Simulation summary

Crystal & Symmetry & Case & Functional & Remark & Result & experiment \\
\hline
RbAg3I6 & Cmmm & - & WC & - & N(E) within ~0.2 eV of E$_F$ 0.512 states/eV per atom & - \\
Mg$_2$Y$_6$N & Fm$\bar{3}$m & - & DFT (PBEsol) & - & N(E) within ~0.2 eV of E$_F$ 1.193 states/eV per atom & - \\
Rb2HgF6 & Fm-3m & +1.6% uniaxial strain along [001] & MS1 & doubtful: the average over energy may be far from the value at the Fermi level itself, and can even change the other way & N(E) within ~0.2 eV of E$_F$ 0.947 states/eV per atom & - \\
TiCoNi$_2$Al$_4$ & P4/mmm & - & HSE06 hybrid DFT & - & N(E) within ~0.2 eV of E$_F$ 0.248 states/eV per atom & - \\
ZrNb$_2$Ti$_3$Ge$_2$Si & Amm2 & +2.4% biaxial strain in the (010) plane, other dimensions held & rMS-RPBEl & - & N(E) within ~0.2 eV of E$_F$ 0.346 states/eV per atom & - \\
Rh$_2$CoSb & I4/mmm & - & DFT (PBEsol) & - & N(E) within ~0.2 eV of E$_F$ 0.559 states/eV per atom; mean magnitude of the group velocity on the Fermi surface 3.723 10⁵ m/s; spin polarization near the Fermi level -25.25 %; maximum atom-resolved spin moment 1.576 Bohr magnetons; magnetocrystalline anisotropy energy (positive for an easy axis) 0.153 meV/atom; K$_u$ 1.730 MJ/m³ & ordered moment = 2.24 μB (tetragonal D022 Heusler, single crystal, for Co, 10 K, single-crystal neutron diffraction) \\
WB$_2$ & R$\bar{3}$m & - & r2SCAN meta-GGA & - & N(E) within ~0.2 eV of E$_F$ 0.288 states/eV per atom & - \\
1T-VTe$_2$ & P$\bar{3}$m1 & +3% biaxial strain in the (0001) plane, other dimensions held & MS0 & - & N(E) within ~0.2 eV of E$_F$ 0.550 states/eV per atom; mean magnitude of the group velocity on the Fermi surface 3.285 10⁵ m/s; spin polarization near the Fermi level 60.28 %; maximum atom-resolved spin moment 1.608 Bohr magnetons & - \\